When monoclinic Pb2CuAs3 [Cc, no. 9] is calculated with LDA, the N(E) within ~0.4 eV of E_F is 0.260 states/eV per atom.
We ran PBEsol on tetragonal Cu3CaSi [I4mm, no. 107] and found that its ΔE_f is -0.22 eV/atom.
When triclinic ordered CaGa2Se2.5S1.5 [P1, no. 1] is calculated with PBEsol, the ΔE_f is -1.05 eV/atom.
When TiNb5 [Cmmm] (at 7.5 GPa) is calculated with MACE-MPA-0 (machine-learned potential), the volume is 17.2 Å^3/atom.
We ran PET-OMat-S (machine-learned potential) on rutile germanium dioxide [P42/mnm, no. 136] (under uniaxial strain of +2% in the [110] direction) and found that its E_strain is 4.024 meV/atom and its σ (uniaxial, tension positive) is 6.383 GPa.
When cubic ordered Mo0.75W0.25 [Pm-3n, no. 223] is calculated with TM, the computed bandgap energy is 0.00 eV.
We ran PBEsol on rhombohedral ordered GaP0.875As0.125 [R3m, no. 160] (lattice parameters set to Al8P7As values) and found that its computed direct band gap is 1.232 eV.
We ran GW (G0W0@PBE) on trigonal LaLi2AgP2 [P-3m1, no. 164] (lattice parameters set to NaLi2LaP2 values) and found that its computed bandgap energy is 0.61 eV.
We ran r2SCAN on Al2Ga2GeO8 [C2/m] and found that its ΔE_f is -2.48 eV/atom.
We ran HSE06 on cubic KRbLiAs [F-43m, no. 216] and found that its density ρ is 2.628 g/cm3, its average nearest-neighbor distance is 3.486 Å, its unit-cell edge length a is 8.050 Å and its Li-site bond length averaged over the 8 nearest neighbours is 3.486 Å.
When orthorhombic CdBa2O3 [Immm, no. 71] is calculated with PBEsol (remark: doubtful: two programs disagree under PBEsol), the ΔE_f is -2.07 eV/atom.
We ran N12 on orthorhombic CuKSe [Cmcm, no. 63] (lattice parameters set to KCuS values) and found that its mean clamped-ion dielectric constant is 3.887 and its n_avg (long-wavelength limit, mean over directions) is 1.972.
We ran PBEsol on tetragonal LaPtGe2Al [I4mm, no. 107] and found that its volume is 19.7 Å^3/atom.
When monoclinic HgPb5Te6 [C2/m, no. 12] is calculated with PET-MAD-S 1.6 (machine-learned potential), the ΔE_f is -0.44 eV/atom.
We ran BEEF-vdW on monoclinic HfSiP2 [Pm, no. 6] and found that its N(E) within ~0.2 eV of E_F is 0.036 states/eV per atom.
When Mo2TiSe6 [C2/m] is calculated with rVV10 (remark: without LO-TO splitting), the highest Γ-point phonon frequency is 309 cm⁻¹.
We ran r2SCAN on orthorhombic Sn5Si2C [Cmm2, no. 35] and found that its ΔE_f is 0.42 eV/atom.
We ran r2SCAN on monoclinic MgSbS2I [C2/m, no. 12] and found that its m_h* (harmonic average over directions) is 0.715 m0 and its highest Gamma-point phonon wavenumber of the calculated cell is 342.4 cm⁻¹.
We ran r2SCAN+D3(BJ) on monoclinic Sc3HF2Br3I3 [Cm, no. 8] and found that its ΔE_f is -2.22 eV/atom.
We ran M06-2X on chalcopyrite zinc tin nitride and found that its computed direct band gap is 4.354 eV.
When triclinic AuPtSr4 [P-1, no. 2] is calculated with GAM, the volume is 41.7 Å^3/atom.
When hexagonal potassium lanthanum sulfide [P63/mmc, no. 194] is calculated with PBEsol (remark: without LO-TO splitting), the highest Γ-point phonon frequency is 267 cm⁻¹.
Measurements on CuAsS (Pnma) find a formation enthalpy of -64.11 kJ/mol (298 K, EMF with Cu+ solid electrolyte). When trigonal CuAsS [P-3m1, no. 164] is calculated with RPA@r2SCAN, the ΔE_f is -0.18 eV/atom.
We ran r2SCAN on tetragonal ordered Cs0.5K0.5InPb [P4mm, no. 99] (shear strain of +3.38% between the [100] and [001] directions) (remark: without LO-TO splitting) and found that its highest Γ-point phonon frequency is 127 cm⁻¹.
We ran GFN1-xTB (tight binding) on orthorhombic Sn2Ge4SiC [Fmm2, no. 42] (remark: without LO-TO splitting) and found that its highest Γ-point phonon frequency is 505 cm⁻¹.
We ran HISS+SOC on tetragonal ordered Cs2Te0.5Se0.5 [P4/mmm, no. 123] and found that its softest optical mode frequency at q = 0 (negative if unstable) is 35.97 cm⁻¹.
When cubic InIrNbLi [F-43m, no. 216] is calculated with PBEsol, the m_h* (harmonic average over directions) is 0.251 m0, the polycrystalline shear modulus in the Voigt-Reuss-Hill approximation is 76.51 GPa, the Hill Young's modulus E_H is 199.7 GPa, the stiffness matrix element C11 is 235.6 GPa and the stiffness matrix element C12 is 138.1 GPa.
We ran r2SCAN on monoclinic ZrLuBa2O6 [C2/m, no. 12] and found that its softest optical mode frequency at q = 0 (negative if unstable) is 31.12 cm⁻¹.
We ran GW (G0W0@PBEsol) on N2O [Pnma] (at 1 GPa) and found that its computed direct band gap is 10.36 eV.
We ran r2SCAN on tetragonal Ga3Sc2La [P4/mmm, no. 123] and found that its computed bandgap energy is 0.00 eV.
We ran r2SCAN on trigonal Al5InAs3Sb3 [P3m1, no. 156] (-0.5% (11-20) biaxial strain) (remark: without LO-TO splitting) and found that its highest Γ-point phonon frequency is 376 cm⁻¹.
We ran PET-MAD-S 1.6 (machine-learned potential) on orthorhombic AlB3P2Sb2 [Cmm2, no. 35] (at a pressure of 12 GPa) (remark: without LO-TO splitting) and found that its highest Γ-point phonon frequency is 698 cm⁻¹.